ScCu2InO4 in C2/m, [001] axis strained uniaxially by +1% by SevenNet-l3i5 (machine-learned potential) → mean atomic volume 14 A^3/atom
BaSrHf2O6 in Fm-3m, (001) biaxial strain, ε = -3% by PET-OMAD-S (machine-learned potential) → mean atomic volume 13 A^3/atom
Si2HfMo2N5 in R3m by PET-OMat-S (machine-learned potential) → mean atomic volume 10 A^3/atom
tetragonal ZrO2 by vdW-DF-cx → mean atomic volume 11 A^3/atom [expt.: volume 11.13 Å³/atom (diffraction)]
Zn2In2O5 in P63/mmc, (0001) biaxial strain, ε = +3% by MACE-MPA-0 (machine-learned potential) → mean atomic volume 14 A^3/atom
MgZnO2 in P3m1, P3m1 order with 33% unlike pairs by rigid-ion Morse (force field) → mean atomic volume 12 A^3/atom
ordered Al0.5In0.5N in R-3m by SCAN → mean atomic volume 10 A^3/atom
VO2 in Fm-3m, pressurized to 3 GPa by DFT (PBE) → mean atomic volume 9 A^3/atom [expt.: VO2 (P21/c) at ambient pressure: volume 9.84 Å³/atom (diffraction)]
CaBe2Ge2-type SrPt2As2, (100) biaxial strain, ε = -0.8% by DFT (PBEsol) → mean atomic volume 19 A^3/atom
RbAg7Fe2O6 in C2/m by PBE+U → mean atomic volume 17 A^3/atom
GaN by r²SCAN+D3(BJ) → mean atomic volume 12 A^3/atom [expt.: volume 11.52 Å³/atom (diffraction)]
cotunnite (PbCl2), (010) biaxial strain, ε = +1.2% by PET-OMat-S (machine-learned potential) → mean atomic volume 29 A^3/atom [expt.: unstrained PbCl2 (Pnma): volume 25.91 Å³/atom (diffraction)]